PbSe$_6$Br$_2$ (space group C2/m, No. 12) was studied in r2SCAN+rVV10, where its crystal density equals 5.09 g/cc, its energy above the lowest-energy combination of other phases equals 64 meV/atom and its cohesive energy equals 2.76 eV atom⁻¹.
Within r2SCAN, of the electrons alone, HgBa$_2$O$_3$ (space group Immm, No. 71) is found to have a birefringence Δn of 0.550 and a refractive index of 2.320.
Within PBEsol, fully quasi-harmonic, Pt$_2$Pd$_2$Ca$_2$As$_3$ (space group I$\bar{4}$m2, No. 119) is found to have an average linear CTE at 300 K from full quasi-harmonic PBEsol calculations of 10.3 ppm/K.
Within PBEsol, quasi-harmonic to first order, Zr$_2$B$_2$C (space group R$\bar{3}$m, No. 166) is found to have a mean linear thermal expansivity at 300 K calculated with the PBEsol functional of 5.1 ppm/K, a linear thermal expansivity α averaged from 300 K to 1000 K using the PBEsol functional of 6.5 ppm/K, a GGA-PBEsol mean Grüneisen coefficient at 300 K of 1.39 and a (∂P/∂T)_V at 300 K from PBEsol of 3.57 MPa/K.
o-SiP$_2$ (space group Pnma, No. 62) was studied in r2SCAN with independent particles and HSE06's gap, at long wavelengths, where its static birefringence Δn (IPA) equals 0.314 and its zero-frequency IPA refractive index n(0) equals 2.88.
Within r2SCAN+rVV10 with independent particles and r2SCAN+rVV10's gap, SrLi$_2$Na$_2$P$_2$ (space group R$\bar{3}$m, No. 166) is found to have a high-frequency dielectric constant ε$_∞$ in the independent-particle approximation of 6.87 and a polarization anisotropy of the absorption onset of 0.24 eV.
GaFeTl$_2$Se$_4$ (space group I$\bar{4}$2m, No. 121) was studied in HSE06, where its calculated electronic band gap equals 1.07 eV.
Within DD-r2SCANH with spin-orbit coupling, CsSbO$_2$ (space group C2/c, No. 15) is found to have a difference between the lowest direct and fundamental band gaps (E$_{dir}$ − E$_g$) in DD-r2SCANH of 0.03 eV.
K$_3$Na$_3$NO$_2$Br$_5$ (space group P$\bar{1}$, No. 2) was studied in r²SCAN, where its crystal density equals 2.83 g/cc, its energy above the lowest-energy combination of other phases equals 33 meV/atom and its cohesive energy equals 3.24 eV atom⁻¹.
filled skutterudite Pt$_4$SrGe$_{12}$ was studied in r²SCAN, where its crystal density equals 8.83 g/cc, its energy above the lowest-energy combination of other phases equals 21 meV/atom, its cohesive energy equals 4.53 eV atom⁻¹ and its total density of states (TDOS) at E$_F$ equals 0.49 per eV per atom.
zircon-type ScAsO$_4$ (space group I4$_1$/amd, No. 141) was studied in HSE06, where its calculated electronic band gap equals 6.05 eV.
Ni$_3$Ta$_2$S$_8$ (space group Pbam, No. 55) was studied in r²SCAN, where its volume per atom equals 18.9 Å³ per atom. As measured, it has a volume of 18.10 Å³/atom (diffraction).